At the PBEsol level, ZnCdGaAl3O8 in R3m shows a frequency of the lowest Γ-point optical mode (negative values denote imaginary frequencies) of 148.3 cm^-1. At the revPBE level, Bi2Se in No. 164 (biaxial ε∥ = +2%, (10-10) plane) shows a calculated bandgap of 0.00 eV. At the PBEsol level, Au3IrPd2 in No. 12 (biaxial ε∥ = -1.6%, (100) plane) shows an a of 9.474 Å, a lattice parameter b of 2.750 Å, a cell length c of 7.895 Å, a calculated density of 17.65 g cm⁻³, an average nearest-neighbor distance of 2.750 Å and a shortest center-to-vertex distance in the Au coordination polyhedron of 2.750 Å. According to PBEsol, AuHgNi6 in No. 187 (+2.25% biaxial strain in (11-20), no Poisson relaxation) has a density of states within about 0.2 eV of the Fermi energy of 1.448 states/eV per atom, an electron spin polarization in an energy window around EF of -68.01 %, a maximum local spin moment of 0.465 μ_B and an average in-plane stress (tensile positive) of 8.419 GPa. According to WC+SOC, AuPd5Sn2 in No. 38 (pressure: 12 GPa) has a density of states within about 0.2 eV of the Fermi energy of 0.342 states/eV per atom. At the Vashishta (force field) level, α-quartz SiO2 in P3221 (+1.6% biaxial strain in the (0001) plane) shows an E_strain of 1.479 meV/atom and an average in-plane stress (tensile positive) of 1.151 GPa. According to PET-OMat-S (machine-learned potential), Fe5Pt2Ni3 in P4/mmm has a B0 of 179 GPa. At the PBEsol level, RuMo2Al in Fm-3m (on the lattice of RuCo2Al) shows an average nearest-neighbor distance of 2.500 Å and an avg. NN distance at the Mo site (8 neighbors) of 2.500 Å. According to PBEsol, Lu in P63/mmc (at 4 GPa) has an a of 3.368 Å, a cell length c of 5.241 Å, a calculated density of 11.28 g cm⁻³, an average nearest-neighbor distance of 3.263 Å, a shortest center-to-vertex distance in the Lu coordination polyhedron of 3.263 Å and a maximum first-shell Lu–neighbour separation r_max of 3.368 Å. Experiment gives Lu (α, hP2, P63/mmc) at ambient pressure a = 3.505, c = 5.549 Å (298 K). Experiment gives Lu (α, hcp, P63/mmc) at ambient pressure a density of 9.84 g/cm³ (293 K). At the LDA level, GeInZn in No. 216 (remark: doubtful: the cell is unstable against strain in DFT) shows an elastic tensor component C11 of 54.82 GPa, an elastic tensor component C12 of 63.10 GPa and an elastic tensor component C44 of -22.32 GPa. According to PET-MAD-S 1.6 (machine-learned potential), ordered Ta0.5Nb0.5Re in No. 10 has a volume per atom of 16.1 Å³/atom. At the AM05 level, double perovskite strontium copper tungstate shows a magnetic moment per atom of 0.08 μB per atom. At the PBE level, Al6CoNi3 in No. 156 (remark: doubtful: it includes the strain energy of another functional's geometry) shows a ΔEf of -0.56 eV atom⁻¹. According to PBE, Ta in Im-3m (at 8 GPa) has a density of states within about 0.2 eV of the Fermi energy of 1.278 states/eV per atom and a mean carrier speed at the Fermi energy of 6.238 10⁵ m/s. At the LAK level, ordered W0.75Mo0.25Se2 in No. 194 (remark: doubtful: it includes the strain energy of another functional's geometry) shows an energy relative to the Pmm2 ordering of -0.594 meV/atom. At the PBEsol level, half-Heusler BiNiY in No. 216 (biaxial ε∥ = +3%, (001) plane) shows an E_strain of 22.89 meV/atom and an average in-plane stress (tensile positive) of 5.363 GPa. According to PBEsol, BiNb6Sb in No. 200 (biaxial ε∥ = -1%, (001) plane) (remark: doubtful) has a density of states within about 0.2 eV of the Fermi energy of 0.441 states/eV per atom. According to r²SCAN, indium monosulfide (InS) in No. 140 (uniaxial strain ε = +0.75% along [110]) has an a of 7.893 Å, a cell length c of 6.605 Å, a calculated density of 4.742 g cm⁻³, an average nearest-neighbor distance of 2.696 Å, a shortest center-to-vertex distance in the S coordination polyhedron of 2.494 Å and a maximum first-shell S–neighbour separation r_max of 2.495 Å. As measured, unstrained InS (orthorhombic, Pnnm) has a density of 5.2 g/cm³ (298 K). At the BLYP+U level, MnBiS2Cl in C2/m (+1% biaxial strain in the (001) plane) shows a magnetic moment per atom of 1.00 μB per atom. At the WC level, GaSeTeTl in No. 38 shows a calculated bandgap of 0.41 eV. At the MACE-MPA-0 (machine-learned potential) level, La in Im-3m (at 2 GPa) shows a volume per atom of 34.6 Å³/atom. In experiments on La (Fm-3m) at ambient pressure, the volume is 37.30 Å³/atom (diffraction). At the PBEsol level, HfO2 in Pca21 (-1% biaxial strain in the (001) plane) shows a conduction-band effective mass of 1.92 mₑ. At the rev-vdW-DF2 level, MoNbSe8W2 in No. 156 (pressure: 4 GPa) shows a density of states within about 0.4 eV of the Fermi energy of 0.219 states/eV per atom. At the PBEsol level, Ru2TaTi in No. 123 (biaxial ε∥ = -3%, (100) plane) shows a cell length c of 6.067 Å, a calculated density of 12.32 g cm⁻³, an average nearest-neighbor distance of 2.653 Å, a shortest center-to-vertex distance in the Ti coordination polyhedron of 2.641 Å, a maximum first-shell Ti–neighbour separation r_max of 2.641 Å and a relative change in the (100) interplanar spacing of 4.520 %. At the WC level, Heusler AlRu2Ta in No. 225 (pressure: 10 GPa) shows a density of states within about 0.2 eV of the Fermi energy of 0.037 states/eV per atom. According to MACE-MPA-0 (machine-learned potential), CdO4Rh2 in No. 227 has a volume per atom of 12.6 Å³/atom. According to MACE-MPA-0 (machine-learned potential), Cu3Fe5 in No. 139 has a volume per atom of 12.0 Å³/atom. At the GFN1-xTB (tight binding) level, Ga4As3Sb in R3m (-2.4% biaxial strain in the (0001) plane) shows a volume per atom of 24.5 Å³/atom. According to PBEsol, As4CdMg4Zn in No. 6 (biaxial ε∥ = -1.5%, (100) plane) has an a of 6.626 Å, a lattice parameter b of 4.246 Å, a cell length c of 7.185 Å, a calculated density of 4.721 g cm⁻³, an average nearest-neighbor distance of 2.617 Å and a shortest center-to-vertex distance in the Cd coordination polyhedron of 2.663 Å. According to PBEsol, HfO6Sr2Ti in No. 38 (starting from the Amm2 structure) (remark: doubtful) has a hole effective mass (harmonic mean over directions) of 1.413 mₑ. According to PBEsol, Cu3Ni3Sn2 in No. 160 (pressure: 1.5 GPa) has a density of states within about 0.2 eV of the Fermi energy of 0.447 states/eV per atom. According to GLLB-SC, Ba3SeTe2 in No. 187 has a hole effective mass (harmonic mean over directions) of 0.526 mₑ.